| Crystal | Symmetry | System | lab value | Theory | Remark | Result |
|---|---|---|---|---|---|---|
| vacancy-ordered double perovskite Rb2TeCl6 | Fm-3m, #225 | -1.2% biaxial strain in the (001) plane | unstrained Rb2TeCl6 (Fm-3m): density 3.16 g/cm³ | GGA-PBE | - | calculated density 2.936 g/cm3; average nearest-neighbour interatomic distance 2.812 angstrom; minimum distance from Te to its nearest neighbors 2.561 angstrom; maximum first-shell Te–neighbour separation r_max 2.568 angstrom; out-of-plane strain ε⊥ for the (001) orientation 1.092 % |
| In6N3P2As | P3m1 | - | - | GGA-PBEsol | - | formation enthalpy 0.07 eV/atom |
| hexagonal Lu2O3 | - | -0.75% biaxial strain in the (0001) plane | unstrained Lu2O3 (cubic, Ia-3): band gap 5.8 eV | GGA-PBE | - | calculated bandgap energy 3.94 eV |
| NiTi2S2Se2 | Cm, #8 | - | - | PET-OMat-S (machine-learned potential) | - | VRH shear modulus G 45.57 GPa; polycrystalline Young's modulus (Hill) 114.9 GPa |
| NbCo2Ru | P4/mmm, #123 | - | - | SevenNet-0 (machine-learned potential) | - | VRH shear modulus G 56.10 GPa; polycrystalline Young's modulus (Hill) 155.3 GPa; elastic tensor component C11 297.8 GPa; elastic tensor component C12 204.6 GPa; elastic tensor component C13 194.1 GPa; elastic tensor component C33 250.3 GPa |
| beta-GaS | P63/mmc, #194 | - | band gap 2.5 eV | optB86b-vdW | - | calculated bandgap energy 1.53 eV |
| Ga2PAs | Pm | - | - | GFN1-xTB (tight binding) | without LO-TO splitting | ω_max(Γ) 323 1/cm |
| CuPt-ordered InGaAs2 | R3m, #160 | +1.2% biaxial strain in the (0001) plane | - | GGA-PBEsol | - | V/N 26.0 Å3/atom |
| CuAl2-type Pb2Au | - | - | volume 25.13 Å³/atom (diffraction) | MACE-MPA-0 (machine-learned potential) | - | V/N 26.9 Å3/atom |
| Ag2TlSe2 | I4/mmm | - | - | r²SCAN | - | DOS near EF (about ±0.2 eV) 0.693 states/eV per atom |
| HgCdTe2 | Ima2, #46 | - | - | GGA-PBE | - | energy difference ΔE with respect to the P-4m2 ordered configuration -0.386 meV atom⁻¹ |
| Ta4VC5 | R-3m, #166 | -1% biaxial strain in the (0001) plane | - | PET-OMat-S (machine-learned potential) | - | total energy per atom referenced to zero strain 3.899 meV atom⁻¹; ⟨σ∥⟩ (tension positive) -5.838 GPa |
| Ba2LaSbO6 | R-3, #148 | +1.5% shear strain between [1-100] and [11-20] | - | r²SCAN | - | average nearest-neighbour interatomic distance 2.189 angstrom; minimum distance from La to its nearest neighbors 2.355 angstrom; maximum first-shell La–neighbour separation r_max 2.367 angstrom |
| AlSb | - | -4.5% biaxial strain in the (001) plane | unstrained AlSb (zincblende, F-43m): electronic permittivity 10.24 (from refractive index), refractive index 3.4 (300 K) | GGA-PBE | - | lowest optical phonon frequency at Γ (imaginary shown as negative) 315.8 1/cm; ⟨ε∞⟩ 11.77; directionally averaged long-wavelength refractive index 3.431 |
| GeSi3O8 | C2 | +2.4% uniaxial strain along [010], other dimensions held | - | AM05 | - | total energy per atom referenced to zero strain 1.312 meV atom⁻¹; uniaxial tensile stress (negative in compression) 1.310 GPa |
| In4PAs3 | Cm, #8 | - | - | PW91 | - | V/N 29.0 Å3/atom |
| alpha-Si3N4 | P31c | - | Si3N4 (amorphous): electron mass 0.5 m_e (film, approximate value) | r²SCAN | - | electron effective mass m* 0.68 mₑ |
| NaLiFe2F6 | Amm2 | - | - | GGA-PBEsol | - | net spin moment 0.80 μ_B/atom |
| SrPbO3 | Pm-3m | - | SrPbO3 (orthorhombic distorted perovskite, Pnma): density 7.79 g/cm³ | GGA-PBE | - | calculated density 7.204 g/cm3; average nearest-neighbour interatomic distance 2.323 angstrom; lattice constant a 4.291 angstrom; mean Pb-site bond distance (CN = 6) 2.146 angstrom |
| GeSi3 | Fmm2 | - | - | GGA-PBEsol | - | bulk elastic modulus 77 GPa |
| Ca2CrSbO6 | P21/m | - | Ca2CrSbO6 (P21/c): saturation moment per atom 0.235 μB (polycrystal, 2 K, magnetization) | PBE+U | - | net spin moment 0.00 μ_B/atom |
| Fe3Ga | Fm-3m, #225 | on the lattice of Fe3Si | unstrained Fe3Ga (Fm-3m): ordered moment 2.5 μB (for Fe) | GGA-PBEsol | - | DOS near EF (about ±0.2 eV) 0.850 states/eV per atom; average electron speed at the Fermi level 2.339 10⁵ m/s; electron spin polarization in an energy window around EF -14.72 %; highest spin moment of any atom 2.260 μB |
| AgInOSe | Pmm2, #25 | at 2 GPa | - | PBE+D3(BJ) | doubtful | average electron speed at the Fermi level 6.526 10⁵ m/s |
| InAl5As6 | Cm, #8 | on the lattice of InAl5P6 | - | GGA-PBE | - | average nearest-neighbour interatomic distance 2.396 angstrom; mean As-site bond distance (CN = 4) 2.417 angstrom |